crystal & symmetry & system & theory & remark & result & expt. \\
\hline
trigonal Al1 Ga5 N6 & #156 & - & HSE06 & - & calculated band gap E$_g$ 3.72 eV & - \\
orthorhombic ordered TiSi$_{0.75}$Ge$_{0.25}$ & #47 & +2% biaxial strain parallel to (010) & PET-OMat-S (machine-learned potential) & - & V/N 15.1 Å³/atom & - \\
gamma-TeO$_2$ & #19 & +1.5% biaxial strain parallel to (001) & MACE-MPA-0 (machine-learned potential) & - & E(ε) − E(0) 1.128 meV/atom; average in-plane normal stress (+ tensile, − compressive) 0.690 GPa & - \\
trigonal C6 Ta5 Zr1 & #164 & - & r²SCAN & - & V/N 11.4 Å³/atom & - \\
ordered As$_2$Se$_{1.5}$S$_{1.5}$ & - & free-standing 2D crystal & r²SCAN & doubtful & harmonic mean of the directional hole effective masses 1.042 m0 & - \\
monoclinic Ge1 Nb1 Si7 W3 & #8 & - & optB88-vdW & doubtful: it includes the strain energy of another functional's geometry & formation enthalpy -0.14 eV/atom & - \\
rhombohedral Hf1 P2 Sr1 & #166 & - & SevenNet-l3i5 (machine-learned potential) & without LO-TO splitting & top zone-centre optical mode 304 1/cm & - \\
trigonal Al1 In2 N3 & #164 & - & GGA-PBEsol & - & a-axis lattice constant 3.147 angstrom; lattice constant c 7.794 angstrom; mass per unit volume 7.419 g/cc; average nearest-neighbor distance 2.201 angstrom & - \\
trigonal ordered In$_{0.5}$Ga$_{0.5}$Sb & #156 & - & GGA-PBE & - & bulk modulus B 39 GPa & - \\
Na3N & P6/mmm & +1.12% shear strain between [0001] and [1-100] & PBE+D3(BJ) & - & E(ε) − E(0) 0.073 meV/atom; τ$_{shear}$ 0.103 GPa & - \\
orthorhombic Nb1 Sc1 Si2 & #26 & -1.5% biaxial strain parallel to (001) & PET-OMat-S (machine-learned potential) & - & V/N 16.2 Å³/atom & - \\
TaN & P63/mmc & on the lattice of MoN & r²SCAN & - & DOS within ~0.2 eV of E$_F$ 0.191 states/eV per atom & - \\
rhombohedral Ag3 Cl1 S1 & #146 & - & vdW-DF-cx & - & formation enthalpy -0.24 eV/atom & - \\
Ruddlesden-Popper Sr2HfO4 & I4/mmm & at 4 GPa & PET-OMAD-S (machine-learned potential) & - & bulk modulus B 147 GPa & - \\
monoclinic Hf1 S4 Sn1 & #12 & under uniaxial strain of -2.4% in the [001] direction & PBE+D3(BJ) & - & V/N 22.0 Å³/atom & - \\
Zr2CN & P3m1 & - & r²SCAN & - & formation enthalpy -1.57 eV/atom & - \\
Sn3Ge4Si5 & P3m1 & - & HSE06 & - & calculated band gap E$_g$ 0.00 eV & - \\
MgZnO2 & Pm & +2% biaxial strain in the (010) plane & rigid-ion Morse (force field) & - & E(ε) − E(0) 4.375 meV/atom; average in-plane normal stress (+ tensile, − compressive) 3.101 GPa & - \\
cubic Ni3 Pt1 & #221 & at the lattice parameters of MnNi$_3$ & GGA-PBEsol & - & average nearest-neighbor distance 2.478 angstrom; mean distance d$_{avg}$ of the 12 nearest atoms from the Pt site 2.478 angstrom & - \\
tetragonal ordered PbTe$_{0.5}$S$_{0.5}$ & #123 & - & r²SCAN & - & a-axis lattice constant 4.446 angstrom; lattice constant c 6.293 angstrom; mass per unit volume 7.663 g/cc; average nearest-neighbor distance 3.144 angstrom & - \\
hexagonal C6 Nb2 Ta1 V3 & #174 & - & r²SCAN & - & DOS within ~0.4 eV of E$_F$ 0.463 states/eV per atom & - \\
monoclinic Fe1 Na1 O7 P2 & #4 & - & r²SCAN & - & calculated band gap on the k-point mesh, which may exceed the true gap (0 if below 0.1 eV) 2.22 eV & - \\
orthorhombic O6 Si2 Zr1 & #21 & - & r²SCAN & - & calculated band gap E$_g$ 5.54 eV & - \\
tetragonal As2 Ge1 Zn1 & #115 & - & GGA-PBE & - & bulk modulus B 59 GPa & - \\
trigonal Al1 Ga1 In1 P3 & #156 & +2% biaxial strain parallel to (0001) & PET-OMat-S (machine-learned potential) & - & E(ε) − E(0) 8.383 meV/atom; average in-plane normal stress (+ tensile, − compressive) 2.879 GPa & - \\
hexagonal Cr6 Ge6 Y1 & #191 & under uniaxial strain of +0.5% in the [0001] direction & GGA-PBEsol & - & a-axis lattice constant 5.033 angstrom; lattice constant c 8.265 angstrom; mass per unit volume 7.662 g/cc; average nearest-neighbor distance 2.551 angstrom; distance from germanium to the closest atom in its first coordination shell 2.524 angstrom; d$_{max}$ from Ge to its first coordination shell 3.173 angstrom & unstrained Cr6 Ge6 Y1 (HfFe6Ge6-type, P6/mmm): a = 5.169, c = 8.279 Å (powder X-ray diffraction) \\
monoclinic Al1 Mo2 N6 W3 & #8 & - & GGA-PBE & - & a-axis lattice constant 12.31 angstrom; b 2.853 angstrom; lattice constant c 7.499 angstrom; mass per unit volume 11.81 g/cc; average nearest-neighbor distance 2.100 angstrom; conventional unit-cell parameter β 114.2 degrees & - \\
trigonal ordered CdSe$_{0.5}$Te$_{0.5}$ & #156 & - & LDA & - & elastic stiffness constant C$_{44}$ 12.46 GPa; ν$_H$ 0.363; longitudinal sound velocity v$_l$ (polycrystalline) 3.433 km s⁻¹; isotropic aggregate V$_S$ 1.592 km s⁻¹; Debye temperature (elastic) 170.9 K & - \\
baddeleyite-type TiO$_2$ & - & - & GGA-PBEsol & - & minimum optical phonon frequency ω$_{min}$ at the Γ point (imaginary modes negative) 136.3 1/cm; mean electronic dielectric constant ε$_∞$ 7.722; zero-frequency electronic refractive index (directional average) 2.779 & TiO2 (phase not stated): refractive index = 2.584 (single crystal); TiO2 (rutile, P42/mnm): electronic permittivity = 7.33 (low temperature) \\
rhombohedral Bi2 Fe1 O6 Ru1 & #146 & -1.5% biaxial strain parallel to (0001) & SevenNet-l3i5 (machine-learned potential) & - & V/N 12.7 Å³/atom & - \\
tetragonal ordered Zr$_{0.75}$Hf$_{0.25}$O$_2$ & #115 & +1% biaxial strain parallel to (001) & GGA-PBEsol & - & electron effective mass 0.79 m0 & - \\
cubic Cr4 Cu3 O12 Sr1 & #204 & - & r²SCAN & - & net magnetic moment μ 0.25 μ_B/atom & - \\